o-MnLiO2 by harmonic phonons (r2SCAN+U, with PBEsol+U's Born charges) => lowest optical phonon at Γ (negative if imaginary) by r2SCAN+U 94 cm⁻¹, highest phonon at Γ without the LO shift by r2SCAN+U 658 cm⁻¹, lowest phonon among the waves that double the cell (negative if imaginary) by r2SCAN+U 84 cm⁻¹, most imaginary phonon (negative, or 0 if there is none) by r2SCAN+U 0 cm⁻¹, top of the phonon spectrum by r2SCAN+U 729 cm⁻¹, mean phonon frequency by r2SCAN+U 363 cm⁻¹ [measured: highest zone-centre phonon 657 cm⁻¹ (powder, Raman)]